Computed values

LDA (VWN) run on CuSc₆P₂ (P6̄2m) finished: net magnetic moment μ = 0.01 μ_B/atom
GGA-PBEsol run on Mo3W5 (Pmm2) finished: ρ(300 K) = 16.5 micro-ohm cm
GGA-PBEsol run on BaMgAlSn2 (I-4m2), +2.25% shear strain between [001] and [100] finished: min. optical phonon freq. at Γ (imag. as negative) = 47.35 cm⁻¹
RS-DDH run on AuSr₂O₂Br (R3̄m) finished: computed energy band gap = 4.72 eV
GGA-PBEsol run on In₅P₄Sb (Imm2) finished: V/N = 27.0 Å^3/atom
HSE run on GaNiW₄C₂ (P6̄m2) finished: polycrystalline shear modulus in the Voigt-Reuss-Hill approximation = 106.8 GPa, Hill-averaged Young's modulus = 281.1 GPa, stiffness matrix element C11 = 411.7 GPa, stiffness matrix element C12 = 178.0 GPa, stiffness matrix element C13 = 191.5 GPa, stiffness matrix element C33 = 357.9 GPa
HSE run on Sn₃CdSr₂ (Cm) finished: computed energy band gap = 0.00 eV
HSE run on AlRh₂W (I4/mmm), using the TaRh₂Al cell parameters finished: computed energy band gap = 0.00 eV
HSE run on AgSr₂LiO₄ (P4/mmm), -3% uniaxial deformation along [001] finished: a = 5.720 Å, c lattice constant = 3.298 Å, D_calc = 5.449 g/cm^3, average distance from each atom to its closest neighbor = 2.155 Å, shortest center-to-vertex distance in the Li coordination polyhedron = 2.050 Å, longest Li–neighbour distance in the first coordination sphere = 2.050 Å
WC run on MoCs₂OF₅ (I4mm) finished: largest atomic spin magnetic moment = 0.834 μ_B
SevenNet-0+D3(BJ) (machine-learned potential) run on Ga2PbBr6 (R3), -4.5% biaxial strain in the (0001) plane (remark: without LO-TO splitting) finished: highest phonon wavenumber at q = 0 (without LO–TO splitting) = 267 cm⁻¹
GGA-PBEsol run on chalcopyrite copper gallium diselenide finished: stiffness matrix element C44 = 42.13 GPa, Poisson's ratio (Hill) = 0.310, polycrystalline P-wave velocity = 4.460 km s⁻¹, polycrystalline shear wave velocity = 2.340 km s⁻¹, Debye temperature derived from elastic moduli = 280.1 K; vs measured: Debye temperature 275 K (chalcopyrite)
HSE run on AgLiPdY₃ (I4/mmm) finished: V/N = 23.5 Å^3/atom
GLLB-SC run on MgPb2I6 (C2/m), +1.5% uniaxial strain along [010] finished: computed energy band gap = 3.98 eV
r²SCAN run on SnIn₂Hf (I4̄m2) finished: V/N = 22.4 Å^3/atom
revTPSS run on Al₂Y₆C (Fm3̄m), using the Y₆Al₂O cell parameters finished: computed energy band gap = 0.00 eV
LDA run on chalcopyrite MgSnAs2 (I-42d) finished: enthalpy of formation = -0.28 eV atom⁻¹
r²SCAN+D3(BJ)-ATM run on PtBaCs₂O₄ (I4̄m2) finished: enthalpy of formation = -1.51 eV atom⁻¹
GAM run on NbTi₃N₄ (Pm3̄m) finished: K0 = 263 GPa
MACE-MPA-0 (machine-learned potential) run on Cu₅AgPt₄ (Pmmm) finished: K0 = 150 GPa
HSE run on W₃Ti₂ (R3̄m), (0001) plane strained biaxially by +3% finished: computed energy band gap = 0.00 eV
r²SCAN run on LaRbKSbSe₄ (P2/m) finished: mean Sb-site bond distance (CN = 6) = 2.947 Å
HISS+SOC run on Nb₄S₅Se₃ (Cm) finished: computed energy band gap = 0.00 eV
r²SCAN run on BiLaCa₂O₆ (R3̄) (remark: doubtful) finished: average electron effective mass = 0.96 mₑ
GGA-PBEsol run on Si₂CGe (I4̄2d) finished: enthalpy of formation = 0.10 eV atom⁻¹
HSE12+SOC run on V₃WN₄ (Cmm2) finished: computed energy band gap = 0.00 eV
r²SCAN+D3(BJ) run on GaV₃O₈ (Cm) finished: V/N = 11.1 Å^3/atom
r²SCAN run on Ni₂Gd₂GeSi (P6̄m2) finished: polycrystalline shear wave velocity = 2.124 km s⁻¹, Debye temperature derived from elastic moduli = 267.1 K
HSE run on Ga₄CdSb₄S (R3m) finished: computed energy band gap = 0.73 eV
r²SCAN+rVV10 run on SnHgSe (Cmme), (001) plane strained biaxially by +1% (remark: without LO-TO splitting) finished: highest phonon wavenumber at q = 0 (without LO–TO splitting) = 150 cm⁻¹
r²SCAN run on rock-salt barium oxide (Fm3̄m), (110) plane strained biaxially by -0.5% finished: min. optical phonon freq. at Γ (imag. as negative) = 103.2 cm⁻¹, directionally averaged lattice thermal conductivity κL at 300 K = 3.796 W/mK, average lattice thermal conductivity of the isotopically pure crystal at 300 K = 3.802 W/mK; vs measured: unstrained BaO (Fm-3m): thermal conductivity 2.3 W/(m K) (300 K)
r²SCAN run on CrFeCoSi (F-43m) finished: V/N = 10.8 Å^3/atom